DFT results

When trigonal BaNa<sub>2</sub>S<sub>2</sub> (No. 164) is calculated with r²SCAN+rVV10, the density is 3.08 g/cm³, the energy above the convex hull of competing phases is 6 meV/atom and the cohesive energy is 3.86 eV atom⁻¹.
We ran evGW0 from r²SCAN on tetragonal sodium metatantalate (No. 127) and found that its lowest direct quasiparticle bandgap at the evGW₀ level is 4.86 eV. When NaTaO3 (perovskite, Pnma) is measured, the band gap is 4.0 eV (powder, solid-state synthesis at 850 °C).
We ran HSE06 with spin-orbit coupling on Bi2Sb2S3 (R-3m) and found that its calculated bandgap is 0.2 eV.
When Ca3PI3 (I4132) is calculated with diffusion Monte Carlo on cohesion (with LDA's fixed nodes), the DMC cohesive energy is 3.62 eV atom⁻¹.
When rhombohedral Ni<sub>4</sub>SrO<sub>8</sub> (No. 166) is calculated with spin-polarised G₀W₀@HSE06, the E(lowest unoccupied d) − E<sub>CBM</sub> (G₀W₀/HSE06) is 0.00 eV.
When orthorhombic Li<sub>2</sub>CoC<sub>2</sub>O<sub>6</sub> (No. 43) is calculated with DFT-HSE06, the calculated bandgap is 5.1 eV.
When the (201) orthorhombic Sc<sub>4</sub>SiS<sub>2</sub> surface (No. 65) is calculated with DFT-r2SCAN, the surface energy σ is 0.8 J/m².
We ran r²SCANh on orthorhombic Sn<sub>3</sub>Ca<sub>4</sub>O<sub>10</sub> (No. 64) and found that its calculated minimum direct band gap is 4.11 eV and its density is 4.885 g/cm³.
We ran DFT-r2SCAN on cubic ScBa<sub>2</sub>SbO<sub>6</sub> (No. 225) and found that its density is 6.42 g/cm³, its energy above the convex hull of competing phases is -126 meV/atom and its cohesive energy is 5.72 eV atom⁻¹. Experimentally, ScBa2SbO6 (tetragonal) has a density of 6.54 g/cm³.
When trigonal Fe<sub>5</sub>Si (No. 164) is calculated with DFT-r2SCAN, the density is 7.42 g/cm³, the energy above the convex hull of competing phases is 1 meV/atom, the cohesive energy is 4.82 eV atom⁻¹ and the N(E<sub>F</sub>) is 0.64 per eV per atom.
We ran DFT-HSE06 on triclinic ordered GeSe<sub>0.5</sub>S<sub>0.5</sub> (No. 2) and found that its calculated bandgap is 1.5 eV. Measurements on GeSe0.5S0.5 (alloy, Pnma) find a band gap of 1.28 eV (optical absorption).
When trigonal Ca<sub>2</sub>BaSb<sub>2</sub> (No. 164) is calculated with the RPA on formation and cohesion (on r²SCAN's orbitals), the RPA energy of formation ΔE<sub>f</sub> is -1.23 eV atom⁻¹ and the RPA cohesive energy is 3.30 eV atom⁻¹.
We ran r²SCANh on tetragonal VCs<sub>2</sub>F<sub>5</sub> (No. 123) and found that its net magnetic moment μ is 0.0 μB/atom.
When tetragonal Ni<sub>2</sub>ScSi<sub>3</sub> (No. 139) is calculated with DFT-r2SCAN, the B<sub>0</sub> is 150 GPa.
When hexagonal FeZr<sub>6</sub>Sb<sub>2</sub> (No. 189) is calculated with r²SCAN+DMFT at 600 K with a fixed double counting, the spectral weight on magnetic ions normalised to the total at the poorer edge of the DMFT energy gap, assigned 0 if there is no gap or a broad band sets it is 0.00 % and the DMFT average long-lived local moment per Fe atom is 0.40 μ_B.
When tetragonal SrNaTeF (No. 129) is calculated with DFT-HSE06, the calculated bandgap is 3.2 eV.
We ran DFT-r2SCAN on θ-aluminum(III) oxide (No. 12) and found that its shear modulus of elasticity is 113 GPa and its tensile modulus is 287 GPa. In the lab, Al2O3 (corundum, R-3c) shows a shear modulus of 163 GPa (polycrystal, 298 K) and a Young's modulus of 380 GPa (synthetic).
We ran DFT-r2SCAN on the (0001) rhombohedral VTiO<sub>3</sub> surface (No. 161) (remark: may be polar) and found that its surface energy σ is 1.7 J/m².
When cubic perovskite SrFeO3 (Pm-3m) is calculated with DFT-r2SCAN, the formation energy is -2.3 eV atom⁻¹.
When knebelite (FeMnSiO<sub>4</sub>) is calculated with r²SCAN+U+rVV10, the shear modulus of elasticity is 54 GPa and the tensile modulus is 143 GPa.
When hexagonal Sc<sub>2</sub>AsSe (No. 194) is calculated with r²SCAN+rVV10, the cell volume per atom is 21 Å³ per atom.
When elpasolite-type AlNaRb<sub>2</sub>F<sub>6</sub> is calculated with AFQMC on cohesion (against r²SCAN), the ΔE<sub>coh</sub> (AFQMC − DFT) is 0.03 eV atom⁻¹.
When double perovskite NbScBa<sub>2</sub>O<sub>6</sub> (No. 225) is calculated with DFT-r2SCAN, the density is 6.04 g/cm³, the energy above the convex hull of competing phases is -88 meV/atom and the cohesive energy is 6.58 eV atom⁻¹.
When monoclinic Mo<sub>2</sub>V<sub>2</sub>C<sub>3</sub> (No. 12) is calculated with DFT-r2SCAN, the density is 7.40 g/cm³, the energy above the convex hull of competing phases is 63 meV/atom, the cohesive energy is 6.56 eV atom⁻¹ and the N(E<sub>F</sub>) is 0.50 per eV per atom.